{"compound": "RaHgS₂", "space_group": "Cmc2₁", "method": "vdW-DF-cx", "average volume per atom [Å3/atom]": 30}
{"compound": "CuAuI₂", "space_group": "Cccm", "method": "r2SCAN+rVV10", "average volume per atom [Å3/atom]": 34}
{"compound": "Ag₂MnCl₄", "space_group": "Cmmm", "method": "r2SCAN+U+rVV10", "electron effective mass m* [m₀]": 0.33}
{"compound": "Na₂Cd₃SnAs₄", "space_group": "Cm", "method": "r2SCAN+rVV10", "average C_abs/V of a small sphere in water (λ = 400–700 nm) [μm² per μm³]": 6.0}
{"compound": "BaAgP", "space_group": "P6₃/mmc", "method": "DFT-PBEsol", "average volume per atom [Å3/atom]": 25, "lab value": "volume 25.76 Å³/atom (diffraction)"}
{"compound": "Li4(BH4)Cl3", "space_group": "P63cm", "method": "DFT-r2SCAN", "calculated density [g/cm3]": 1.44, "decomposition energy (negative if stable) [meV per atom]": 10, "energy of cohesion [eV atom⁻¹]": 3.36}
{"compound": "InAlSb2", "space_group": "P-4m2", "method": "a fit to the RPA's screening (on r2SCAN's bands)", "screening parameter [Å⁻¹]": 1.12}
{"compound": "CdIn₄I₆", "space_group": "P4/mnc", "method": "r2SCAN+rVV10", "average volume per atom [Å3/atom]": 36, "lab value": "volume 36.39 Å³/atom (diffraction)"}
{"compound": "Na₂NiSe₂", "space_group": "Cmc2₁", "system": "gap: own, wavelength: 589, thickness: 500", "method": "DFT-r2SCAN", "theoretical absorption onset relative to the band gap [eV]": 0.42, "theoretical EP at the smallest direct gap [eV]": 0.04, "polarization anisotropy of the absorption onset [eV]": 0.06, "linear absorption coefficient at a wavelength of 589 nm [per μm]": 10.49, "photovoltaic efficiency limit for an absorber thickness of 500 nm [%]": 16.7, "refractive index at 589 nm": 3.15}
{"compound": "ScCuH₂", "space_group": "P4/mmm", "method": "DFT-r2SCAN", "formation energy per atom [eV atom⁻¹]": -0.3}
{"compound": "cubic antiperovskite lithium oxychloride", "method": "r2SCAN+rVV10", "formation energy per atom [eV atom⁻¹]": -2.0}
{"compound": "PtGaGe", "space_group": "F-43m", "system": "wavelength: 300, thickness: 10", "method": "PBEsol, from the optical spectrum", "conduction-electron plasma energy [eV]": 6.75}
{"compound": "Li₁₂Zn₃Al₃Sn₂", "space_group": "R3m", "system": "wavelength: 800, thickness: 10", "method": "DFT-PBEsol", "reflectance contrast between polarisations at 800 nm [points]": 6}
{"compound": "NaBaTeF", "space_group": "P4/nmm", "method": "DFT-r2SCAN", "ε_inf": 4.14, "frequency of the lowest-lying optical mode [cm-1]": 61, "ω_max(Γ) with LO–TO splitting [cm-1]": 301, "frequency of Na vibrating in phase with its periodic images [cm-1]": 172}
{"compound": "Cd₂GeSiAs₄", "space_group": "I-4", "method": "DFT-r2SCAN", "r2SCAN-calculated ε_inf": 12.65}
{"compound": "Tl₂PbI₄", "space_group": "Cmmm", "method": "r2SCAN+rVV10", "indirect-gap exciton binding energy corrected for screening by lattice polarization [eV]": 0.0473, "EB of the lowest-lying exciton with ionic screening included [eV]": 0.0473, "radius aX of the lowest-lying exciton (lattice polarisation included) [Å]": 16.1, "phonon energy ħω below which 90% of the lattice screening arises [meV]": 13, "fraction of the lowest exciton's binding energy lost to lattice screening [%]": 51, "Eb(direct exciton)/ħω(highest polar phonons)": 4.65}